Pb2FeNbO6 in P4/mmm, under biaxial strain of -0.8% in the (001) plane; DFT-PBEsol; density of states N(E) averaged over approximately EF ± 0.2 eV 0.309 states/eV per atom; degree of spin polarisation around EF -48.04 %; max. atomic spin moment ms 2.893 μB; vs experimental value: unstrained PbFe0.5Nb0.5O3 (alloy, rhombohedral perovskite, R3): ordered moment = 0.8 μB (polycrystal, for Fe, 77 K, neutron diffraction)
TaW2MoP4 in Cm, under biaxial strain of +0.8% in the (001) plane; DFT-PBEsol; density of states N(E) averaged over approximately EF ± 0.2 eV 0.445 states/eV per atom; strain energy Es 2.834 meV per atom; ⟨σ∥⟩ (tension positive) 3.942 GPa
SnOS in P4/nmm; WC; density of states N(E) averaged over approximately EF ± 0.2 eV 0.471 states/eV per atom
In in Im-3m; DFT-PBE; density of states N(E) averaged over approximately EF ± 0.2 eV 0.474 states/eV per atom; average electron speed at the Fermi level 14.32 10⁵ m/s; elastic modulus C11 34.25 GPa; elastic modulus C12 34.55 GPa; elastic modulus C44 9.29 GPa
CrFeNiCu in P4mm; DFT-PBEsol; density of states N(E) averaged over approximately EF ± 0.2 eV 1.011 states/eV per atom; average electron speed at the Fermi level 2.503 10⁵ m/s; degree of spin polarisation around EF -23.34 %; max. atomic spin moment ms 2.260 μB
V6SiGe in P-6m2; DFT-PBEsol; density of states N(E) averaged over approximately EF ± 0.2 eV 1.217 states/eV per atom
PbReS2Se2 in P3m1; r2SCAN+rVV10; density of states N(E) averaged over approximately EF ± 0.2 eV 0.721 states/eV per atom
SnSi3C2Ge2 in Pm, at a pressure of 20 GPa; DFT-r2SCAN; density of states N(E) averaged over approximately EF ± 0.2 eV 0.179 states/eV per atom
HfWGa6 in C2/m; DFT-r2SCAN; density of states N(E) averaged over approximately EF ± 0.2 eV 0.272 states/eV per atom
ordered NbAs0.5P0.5 in Imm2; DFT-PBE (remark: doubtful); density of states N(E) averaged over approximately EF ± 0.2 eV 0.184 states/eV per atom
GaVC2 in P3m1, ε_biax = +3.6% in the (0001) plane, all other strains zero; DFT-r2SCAN; density of states N(E) averaged over approximately EF ± 0.2 eV 0.286 states/eV per atom
AgNiCu2 in R-3m, same cell size and shape as CoNiCu2; DFT-PBEsol; density of states N(E) averaged over approximately EF ± 0.2 eV 0.458 states/eV per atom; average electron speed at the Fermi level 6.042 10⁵ m/s; Drude plasma energy ħω_p averaged over directions 6.819 eV; intraband plasma energy for polarisation parallel to the basal plane 7.013 eV; free-carrier plasma energy in the c direction 6.414 eV; direction-averaged ρλ 7.346 10⁻¹⁶ Ω m²
Hf3VWC5 in R3m, same cell size and shape as Ti3VWC5; DFT-r2SCAN; density of states N(E) averaged over approximately EF ± 0.2 eV 0.269 states/eV per atom
Sr2Hf2SiCl5 in Immm; DFT-PBEsol (remark: doubtful); density of states N(E) averaged over approximately EF ± 0.2 eV 0.239 states/eV per atom
LaNi2Ge2 in I4/mmm; LAK; density of states N(E) averaged over approximately EF ± 0.2 eV 0.762 states/eV per atom
ZrVSiGe in Pmm2; DFT-PBE; density of states N(E) averaged over approximately EF ± 0.2 eV 0.542 states/eV per atom
Ti2NbRu4Al in R-3m, under biaxial strain of +1.6% in the (11-20) plane; DFT-PBE; density of states N(E) averaged over approximately EF ± 0.2 eV 0.172 states/eV per atom; strain energy Es 7.904 meV per atom; ⟨σ∥⟩ (tension positive) 5.661 GPa
CuC2N2S2 in P-1, -1% biaxial strain in the (010) plane; PBE+D3(BJ); density of states N(E) averaged over approximately EF ± 0.2 eV 0.247 states/eV per atom; strain energy Es 0.376 meV per atom; ⟨σ∥⟩ (tension positive) -0.246 GPa
vanadium(IV) oxide, 2D slab; DFT (LDA); density of states N(E) averaged over approximately EF ± 0.2 eV 0.932 states/eV per atom; max. atomic spin moment ms 0.001 μB; degree of spin polarisation around EF -38.65 %
Ti3Ta2Co4Cu in P4mm; DFT-r2SCAN; density of states N(E) averaged over approximately EF ± 0.2 eV 0.641 states/eV per atom; degree of spin polarisation around EF 35.76 %; max. atomic spin moment ms 1.579 μB
AuCuCo2As2 in P-4m2; RPBE; density of states N(E) averaged over approximately EF ± 0.2 eV 0.846 states/eV per atom
thorium diantimonide in P4/nmm, ε_biax = +1.5% in the (110) plane, all other strains zero; DFT-PBEsol; density of states N(E) averaged over approximately EF ± 0.2 eV 0.400 states/eV per atom; strain energy Es 7.459 meV per atom; ⟨σ∥⟩ (tension positive) 2.694 GPa
MnP-type nickel monosilicide; DFT-PBE; density of states N(E) averaged over approximately EF ± 0.2 eV 0.260 states/eV per atom
CoPtGe2 in P21; DFT-PBE; density of states N(E) averaged over approximately EF ± 0.2 eV 0.473 states/eV per atom
fcc cobalt metal; RPBE; density of states N(E) averaged over approximately EF ± 0.2 eV 1.180 states/eV per atom; average electron speed at the Fermi level 3.714 10⁵ m/s; degree of spin polarisation around EF -74.51 %; Hill shear modulus 84.64 GPa; Young's modulus E in the Hill approximation 220.2 GPa; elastic modulus C11 240.6 GPa; vs experimental value: Young's modulus = 199.7 GPa (β (fcc), 298 K), C11 = 225 GPa (298 K); Co (P63/mmc): shear modulus = 76.532 GPa
beta1-divanadium hydride; DFT-r2SCAN; density of states N(E) averaged over approximately EF ± 0.2 eV 0.677 states/eV per atom; average electron speed at the Fermi level 3.615 10⁵ m/s
TaTiSi4 in Amm2; DFT-r2SCAN; density of states N(E) averaged over approximately EF ± 0.2 eV 0.388 states/eV per atom
α′-CoFe, at a pressure of 4.5 GPa; DFT-PBE; density of states N(E) averaged over approximately EF ± 0.2 eV 0.614 states/eV per atom; average electron speed at the Fermi level 4.396 10⁵ m/s; degree of spin polarisation around EF -51.86 %; max. atomic spin moment ms 2.900 μB; vs experimental value: CoFe (Pm-3m) at ambient pressure: ordered moment = 2.9 μB (for Fe, ordered alloy, neutron diffraction and magnetometer)
fcc iridium in Fm-3m; DFT-PBEsol; density of states N(E) averaged over approximately EF ± 0.2 eV 0.903 states/eV per atom; average electron speed at the Fermi level 7.988 10⁵ m/s; Hill shear modulus 242.6 GPa; Young's modulus E in the Hill approximation 602.2 GPa; elastic modulus C11 643.5 GPa; elastic modulus C12 259.3 GPa; vs experimental value: shear modulus = 210 GPa (fcc), Young's modulus = 528 GPa, C11 = 600 GPa (single crystal, 294 K), C12 = 242 GPa (fcc, 298 K)
Ni4SiGe3 in Pm; DFT-PBEsol; density of states N(E) averaged over approximately EF ± 0.2 eV 0.319 states/eV per atom
RhCuAl4 in I422; DFT-PBE; density of states N(E) averaged over approximately EF ± 0.2 eV 0.399 states/eV per atom; Drude plasma energy ħω_p averaged over directions 6.344 eV; intraband plasma energy for polarisation parallel to the basal plane 6.766 eV; free-carrier plasma energy in the c direction 5.401 eV; direction-averaged ρλ 9.749 10⁻¹⁶ Ω m²; in-plane ρλ product 8.828 10⁻¹⁶ Ω m²
NbWCN in Pmm2, strained +4.5% in shear between [010] and [001]; PW91; density of states N(E) averaged over approximately EF ± 0.2 eV 0.114 states/eV per atom